Computed values

Compound; Symmetry; System; Functional; Remark; E_vac − E_CBM [eV]; measured
tin monoxide (SnO); Pmn21; 2D form, 1 ML; LDA; -; 3.18; SnO (P4/nmm): electron affinity 3.8 eV (printed film about 4 nm thick, UPS)
(100)-oriented AgCuIn2S4 surface; I-4; slab thickness = 8.4 Å; HSE06; -; 4.03; -
Al3BN4; -; 2D form; LDA; -; 2.17; -
chalcopyrite MgSiAs2; I-42d; (110) surface, 12.6 Å film; r2SCAN; -; 4.31; -
rock-salt YN; Fm-3m; (001) surface, 12.3 Å film; LDA; -; 3.42; -
(110)-oriented cubic boron arsenide surface; F-43m; slab thickness = 8.5 Å; PBE; -; 4.75; -
In3GaSb4; Cm; (010) surface, 11.5 Å film; PBE; -; 4.04; -
lithium hexafluorostannate (Li2SnF6); P-31m; (10-10) facet, slab thickness = 17.5 Å; HSE06; -; 2.82; -
(11-20)-oriented MgSnAs2 surface; R3m; slab thickness = 4.3 Å; PBEsol; -; 4.17; -
W2MoS6; -; neutral Mo_W (site 1 of 2) in a sheet, calculated in a cell of 27 atoms; HSE06@PBE; -; 3.53; -
ZrPtGe; F-43m; (110) surface, 10.8 Å film; HSE06@PBE; -; 3.73; -
wurtzite InP; P63mc; (10-10) surface, 3.6 Å film; HSE06@PBE; -; 3.14; InP (zincblende, F-43m): electron affinity 4.38 eV
ZnInAlO4; R3m; (11-20) surface, 8.2 Å film; WC; -; 4.38; -
(11-20)-oriented GaBAs2 surface; R3m; slab thickness = 3.7 Å; RPBE; -; 3.96; -
Zn3O2S; Imm2; (100) surface, 5.2 Å film; HSE06@PBE; -; 3.90; -
(100)-oriented Ga2PSb surface; Pmn21; slab thickness = 6.2 Å; PBE; -; 4.54; -
InGaAl2N4; I-4; (100) surface, 6.8 Å film; PBE; -; 4.53; -
(11-20)-oriented In2Al3AsSb4 surface; R3m; slab thickness = 8.9 Å; PBE; -; 3.96; -
(11-20)-oriented Hg4ZnSe5 surface; R3m; slab thickness = 4.3 Å; PBEsol; -; 4.13; -
NaO3Br; P213; (001) surface, 13.3 Å film; HSE06@PBE; -; 1.71; -
(10-11)-oriented A-type lanthanum oxide surface; -; slab thickness = 8.9 Å; vdW-DF2; -; 0.84; La2O3 (P-3m1): electron affinity 1.9 eV
Ge2Sb2Se5; P-3m1; 2D form, 1 ML; rev-vdW-DF2; -; 4.86; -
(010)-oriented diaspore-type HGaO2 surface; -; slab thickness = 4.5 Å; PBE; -; 5.58; -
In3GaSe4; -; 2D form; r²SCAN+D3(BJ); doubtful; 4.43; -